DFT results

Formula  Space group  System  experimental value  Theory  Result
Zr2MoAu  Fm-3m  +1% biaxial strain in the (001) plane  -  HSE06  mean density of states in a window of roughly ±0.2 eV centred on EF 0.732 states/eV per atom; Fermi-surface average of vF 4.076 10⁵ m/s; strain energy Es 2.236 meV per atom; average in-plane stress (tensile positive) 1.973 GPa
Mn2B  I4/mcm  +2% (100) biaxial strain  unstrained Mn2B (I4/mcm): volume = 9.29 Å³/atom (diffraction)  PBEsol  mean atomic volume 8.7 Å^3/atom